Simulation summary

1. Y2ScIn2 (No. 71): r2SCAN room-temperature resistivity 84.7 micro-ohm cm
2. AgCoB (No. 129): LDA volume per atom 10.8 Å³ per atom
3. ZnSe (No. 186): PBEsol (remark: without LO-TO splitting) highest Γ-point phonon frequency 245 cm-1; vs measured: ZnSe (zinc blende, F-43m): highest zone-centre phonon 205 cm⁻¹ (powder, 300 K, Raman scattering)
4. VMoGe4 (No. 65): r2SCAN ΔEf -0.09 eV atom⁻¹
5. Mg2HgZn5Se8 (No. 156), ε = +3% along [11-20], all other strain components zero: SevenNet-0 (machine-learned potential) (remark: without LO-TO splitting) highest Γ-point phonon frequency 270 cm-1
6. Ag2Cu2TiSe4 (No. 121): PBE0 lowest zone-center optical phonon frequency (negative if imaginary) 44.41 cm-1
7. NbRuN2 (Pmc21): PBEsol ΔEf -0.40 eV atom⁻¹
8. Mo2RhCu (Pmmm): MS-PBEl (remark: doubtful: it includes the strain energy of another functional's geometry) ΔEf 0.01 eV atom⁻¹
9. Ti4PN2S (No. 187): LDA density of states within about 0.2 eV of the Fermi energy 0.356 states/eV per atom
10. CaCu4In (F-43m), -1.5% uniaxial strain along [001]: PBEsol volume per atom 15.1 Å³ per atom
11. Be3Zn2O5 (R3m): MACE-MPA-0+D3(BJ) (machine-learned potential) lowest zone-center optical phonon frequency (negative if imaginary) 52.02 cm-1
12. HfZrCGe (No. 187): PBEsol ΔEf -0.90 eV atom⁻¹